[HSEsol] In3PAs2 (space group P63mc, no. 186): calculated energy band gap = 0.65 eV; vs experiment: In3PAs2 (alloy, F-43m): band gap 0.7 eV (0 K, transmission edge and photoluminescence)
[HSE06+D3(BJ)] LaAgOSe (space group P3m1): calculated energy band gap = 0.92 eV